First-principles data

crystal, space group, case, experiment, functional, remark, result
monoclinic Pt5Mn, No. 12, -, -, HSE06 hybrid DFT, not the ground state; doubtful, E_form -0.38 eV/atom
Zn4Ge4SiAs7, P1, middle pair, -, r2SCAN meta-GGA, -, computed widest band gap in the vicinity of the Fermi level 0.625 eV; computed ε(lowest unoccupied) − ε(highest occupied) 0.000 eV
CoPbO6At, P312, -, -, HSE06 hybrid DFT, -, computed minimum direct band gap 1.769 eV
trigonal Hf3S2SeTe3, No. 157, -, -, optB88-vdW, -, incompressibility 33 GPa
orthorhombic SrO3(100) slab, No. 41, 11.7 Å film, -, optB88-vdW, -, electron affinity 1.83 eV
triclinic As2OS2, No. 1, "sheet, 1 layer", -, HSE06+D3, -, electron affinity 3.36 eV
orthorhombic Al2Ta, No. 62, "neutral Al vacancy (site 1 of 2), 24-atom cell", -, DFT-LDA, -, electronic DOS in a window of about ±0.4 eV centered on the Fermi energy 0.385 states/eV per atom
tetragonal Rh2PdSe4, No. 141, -, -, DFT (PBEsol), -, electronic DOS in a window of about ±0.4 eV centered on the Fermi energy 0.502 states/eV per atom
Fe5Pt4Ni, Pmmm, "(110) surface, 4.3 Å film", -, r2SCAN meta-GGA, -, magnetic moment per atom 1.87 μB per atom
monoclinic CaSr5O6(010) slab, No. 12, 16.1 Å film, -, HSE12, -, computed minimum direct band gap 3.130 eV
tetragonal AlZn4Cu3Y2, No. 115, "Pb atom occupying an Al lattice site, 1 in 4", -, PET-OMAD-S (machine-learned potential), -, substitutional energy 0.76 eV
tetragonal SnBe2SiAs4, No. 82, -, -, r2SCAN meta-GGA, -, cell volume per atom 20.6 A^3/atom
tetragonal strontium titanium trioxide, No. 140, -, "band gap = 3.26 eV (perovskite, single crystal, 3 K, optical absorption)", r2SCANh, -, computed widest band gap in the vicinity of the Fermi level 3.136 eV; computed ε(lowest unoccupied) − ε(highest occupied) 3.136 eV
orthorhombic Cu6NiPt5, No. 71, "neutral Pt vacancy (site 3 of 3), 36-atom cell", -, DFT (PBEsol), -, electronic DOS in a window of about ±0.4 eV centered on the Fermi energy 1.181 states/eV per atom
Pd2Ag7, P-31m, "(10-10) surface, 4.3 Å film", -, HSE06 hybrid DFT, doubtful, work function 4.25 eV
monoclinic Ir4Co4RhTi3, No. 10, -, -, r2SCAN meta-GGA, -, E_form -0.52 eV/atom